La11YRu36Si23C in Amm2 by r2SCAN -> density ρ 8.28 g/cm³, E_compound − E_competing phases 116 meV atom⁻¹, E_coh 6.06 eV per atom, D(EF) 0.35 per eV per atom
hafnium titanium oxide (Hf2TiO6) in P21/c by r2SCAN -> density ρ 8.32 g/cm³, E_compound − E_competing phases 23 meV atom⁻¹, E_coh 7.45 eV per atom
MgTiON in P4/nmm by r2SCAN -> density ρ 4.48 g/cm³, E_compound − E_competing phases 64 meV atom⁻¹, E_coh 5.90 eV per atom, D(EF) 0.21 per eV per atom
sodium tantalum niobium oxide (Na2TaNbO4) in Pmma by r2SCAN+rVV10 -> density ρ 7.40 g/cm³, E_compound − E_competing phases -4 meV atom⁻¹, E_coh 6.10 eV per atom
LaZrN2 in R-3m by r2SCAN+rVV10 -> density ρ 7.38 g/cm³, E_compound − E_competing phases -26 meV atom⁻¹, E_coh 6.79 eV per atom, D(EF) 0.27 per eV per atom
Sr15LuCu31PdO32 in Pm by B3LYP -> density ρ 5.30 g/cm³, E_compound − E_competing phases 20 meV atom⁻¹
Zn3TeSe2 in Cc by r2SCAN+rVV10 -> density ρ 5.50 g/cm³, E_compound − E_competing phases 14 meV atom⁻¹, E_coh 2.88 eV per atom
B2 LaCd by r2SCAN -> density ρ 6.88 g/cm³, E_compound − E_competing phases -33 meV atom⁻¹, E_coh 2.87 eV per atom, D(EF) 0.99 per eV per atom
bismuth hafnium oxide (Bi12HfO20) in R3 by r2SCAN -> density ρ 8.65 g/cm³, E_compound − E_competing phases 62 meV atom⁻¹, E_coh 4.20 eV per atom
AgPO3 in C2/c by r2SCAN -> density ρ 4.26 g/cm³, E_compound − E_competing phases 31 meV atom⁻¹, E_coh 4.63 eV per atom
Sn2Nb2O7 in Iba2 by r2SCAN -> density ρ 5.60 g/cm³, E_compound − E_competing phases 89 meV atom⁻¹, E_coh 5.85 eV per atom
MgAgAl intermetallic in Cmcm by r2SCAN -> density ρ 4.89 g/cm³, E_compound − E_competing phases -11 meV atom⁻¹, E_coh 2.88 eV per atom, D(EF) 0.21 per eV per atom
magnesium cadmium zinc arsenide (MgCdZnAs2) in P21/m by r2SCAN -> density ρ 5.64 g/cm³, E_coh 2.37 eV per atom
tantalum tungsten silicide (Ta4WSi3) in I4/mcm by r2SCAN -> density ρ 13.33 g/cm³, E_compound − E_competing phases 17 meV atom⁻¹, E_coh 7.29 eV per atom, D(EF) 0.60 per eV per atom
FePd6Pt4Cd in P4/mmm by r2SCAN -> density ρ 14.46 g/cm³, E_compound − E_competing phases 102 meV atom⁻¹, E_coh 4.54 eV per atom, D(EF) 1.05 per eV per atom
CsNaBa4Ta6O20 in P4mm by r2SCAN+rVV10 -> density ρ 7.18 g/cm³, E_compound − E_competing phases 51 meV atom⁻¹, E_coh 6.86 eV per atom
MgS in P63/mmc by r2SCAN -> density ρ 2.65 g/cm³, E_compound − E_competing phases 15 meV atom⁻¹, E_coh 3.99 eV per atom [measured: MgS (Fm-3m): density 2.68 g/cm³ (pycnometry), cohesive energy 4.04 eV per atom (with the zero-point energy taken out)]
Sr7CrTa4V4O24 in Cmm2 by r2SCAN+U -> density ρ 6.56 g/cm³, E_compound − E_competing phases 39 meV atom⁻¹
KCuU2V2O12 in Pc by r2SCAN -> density ρ 4.96 g/cm³, E_compound − E_competing phases 20 meV atom⁻¹, E_coh 5.99 eV per atom
AgScTe2 in P-3m1 by r2SCAN+rVV10 -> density ρ 6.48 g/cm³, E_compound − E_competing phases 4 meV atom⁻¹, E_coh 4.00 eV per atom
YNi3 intermetallic in P-4m2 by r2SCAN -> density ρ 7.82 g/cm³, E_compound − E_competing phases 64 meV atom⁻¹, E_coh 4.80 eV per atom, D(EF) 0.86 per eV per atom
cobalt aluminum carbide (Co2AlC) in P4/mmm by r2SCAN -> density ρ 6.40 g/cm³, E_compound − E_competing phases 398 meV atom⁻¹, E_coh 5.04 eV per atom, D(EF) 0.07 per eV per atom
rubidium sodium copper telluride (RbNaCu2Te2) in P-3m1 by r2SCAN -> density ρ 4.99 g/cm³, E_compound − E_competing phases 26 meV atom⁻¹, E_coh 3.01 eV per atom
zirconium copper silicide (ZrCuSi) in Pnma by r2SCAN -> density ρ 6.56 g/cm³, E_compound − E_competing phases -33 meV atom⁻¹, E_coh 5.46 eV per atom, D(EF) 0.39 per eV per atom